Calculated properties

Cu3Ag6Pd3Sn4 (space group Cm, no. 8) was studied in DFT-HSE06, where its calculated band gap equals 0.00 eV.

The (11-20) surface of Cs5CuSb2 (space group R-3m) (9.5 Å film) was studied in HSEsol, where its calculated band gap equals 0.52 eV.

Within DFT-HSE06, KRb5Br6 (space group Cm, no. 8) is found to have a calculated band gap of 5.25 eV.

Sn4Ge3C (space group Cm, no. 8) was studied in DFT-PBEsol, where its calculated band gap equals 0.00 eV.

a Ga2AlBAs4(11-20) slab (space group R3m, no. 160) (3.9 Å film) was studied in DFT-HSE06, where its calculated band gap equals 2.30 eV.

a Ta4C2SbAs(11-20) slab (space group P-6m2, no. 187) (8.3 Å film) was studied in r2SCAN+SOC, where its calculated band gap equals 0.00 eV.

Within DFT-HSE06, a Ta2AlC MAX phase(11-20) slab (space group P6_3/mmc, no. 194) (7.7 Å film) is found to have a calculated band gap of 0.00 eV. Experiment gives bulk Ta2AlC (211 MAX phase, P63/mmc) a band gap of 0 eV (a metal, no gap).

low-cristobalite AlPO4 (space group C2221) was studied in HSE06@PBE, where its calculated band gap equals 7.49 eV. As measured, AlPO4 (phase not stated) has an optical gap of 8.1 eV.

Within DFT-PBEsol, the (010) surface of CsRbAuP (space group Ama2) (11.4 Å film) is found to have a calculated band gap of 0.00 eV.

Sn2SSe3 (space group Cm) was studied in HISS, where its calculated band gap equals 1.72 eV.

Within DFT-HSE06, Au7Cd2Ga2 (space group C2/m, no. 12) is found to have a calculated band gap of 0.00 eV.

Within DFT-PBEsol, a Cr2B(010) slab (space group Fddd, no. 70) (3.6 Å film) is found to have a calculated band gap of 0.00 eV. In the lab, bulk Cr2B (Fddd) shows a band gap of 0 eV (a metal, no gap).